wolframite-type manganese(II) molybdate was studied in BLYP, where its lattice parameter along the a axis equals 4.779 Å, its lattice parameter b equals 5.867 Å, its c equals 5.022 Å and its β equals 90.63 degrees.

Pb2NbO2(SeO3)2Cl (P21) was studied in vdW-DF3-opt2, where its lattice parameter along the a axis equals 8.479 Å, its lattice parameter b equals 5.432 Å, its c equals 10.717 Å and its β equals 111.38 degrees.

B2 ruthenium monoaluminide (Pm-3m) was studied in vdW-DF-cx, where its lattice parameter along the a axis equals 2.982 Å. Experimentally, it has a = 2.992 Å (diffraction).

perovskite gadolinium scandium oxide was studied in PBE+D3, where its lattice parameter along the a axis equals 5.744 Å, its lattice parameter b equals 7.938 Å and its c equals 5.473 Å. Experiment gives GdScO3 (Pnma) a = 5.745, b = 7.931, c = 5.481 Å (orthorhombic perovskite, Pnma setting, powder X-ray diffraction, on the paper's own axes).

Nd10OSe14 (I41/acd) was studied in PBE0, where its lattice parameter along the a axis equals 15.685 Å and its c equals 20.749 Å. In experiments on it, a = 15.598, c = 20.629 Å (293 K, diffraction).

Within revPBE+D3, molybdenum(III) sulfide (P21/m) is found to have a lattice parameter along the a axis of 5.979 Å, a lattice parameter b of 3.142 Å, a c of 8.450 Å and a β of 102.24 degrees.

Within r²SCAN0, Gd5Si3 (P63/mcm) is found to have a lattice parameter along the a axis of 8.625 Å and a c of 6.388 Å. As measured, Gd5Si3 (P63/mcm) has a = 8.507 Å (Mn5Si3 type).

Within vdW-DF2, Er (P63/mmc) is found to have a lattice parameter along the a axis of 3.623 Å and a c of 5.634 Å. When Er (P63/mmc) is measured, a = 3.563, c = 5.599 Å (hcp, single crystal, 293 K, X-ray diffraction).